Calculated properties

tetragonal Au<sub>2</sub>NpSi<sub>2</sub> [I4/mmm, No. 139] was studied in OFR2, where its volume equals 18.2 A^3/atom. In experiments on it, the volume is 18.44 Å³/atom (diffraction).
Within rVV10, PdNb2S6 [C2/m] (+2% uniaxial strain along [010]) is found to have a volume of 20.2 A^3/atom.
Within PBEsol, Cr5Co3 [Cmmm] is found to have a volume of 10.8 A^3/atom.
Within MACE-MPA-0 (machine-learned potential), B2 ScAg is found to have a volume of 20.4 A^3/atom. In the lab, ScAg (Pm-3m) shows a volume of 19.86 Å³/atom (diffraction).
rhombohedral Bi<sub>2</sub>CaHg<sub>2</sub>Na<sub>2</sub> [R-3m, No. 166] ((0001) biaxial strain, ε = +2%) was studied in PBEsol, where its volume equals 30.0 A^3/atom.
Within PBEsol, monoclinic PbGe<sub>3</sub>Te<sub>4</sub> [Pm, No. 6] is found to have a volume of 28.3 A^3/atom.
Within PBEsol, tetragonal NiCo [P4/nmm, No. 129] is found to have a volume of 10.4 A^3/atom.
urea phase IV (CH<sub>4</sub>N<sub>2</sub>O) (pressurized to 2 GPa) was studied in rVV10 (remark: doubtful), where its volume equals 7.4 A^3/atom.
Within rev-vdW-DF2, Pb5GeO8 [P-1] (-1% biaxial strain in the (001) plane) is found to have a volume of 16.2 A^3/atom.
Nb6WSi [Pm-3] was studied in PBEsol, where its volume equals 16.8 A^3/atom.
tetragonal Sn<sub>4</sub>Co [P4/nbm, No. 125] ((001) biaxial strain, ε = +0.5%) was studied in HISS, where its volume equals 21.9 A^3/atom.
Within PBEsol, Ba2Mg2Sb3 [C2/m] (+0.5% uniaxial strain along [001]) is found to have a volume of 33.4 A^3/atom.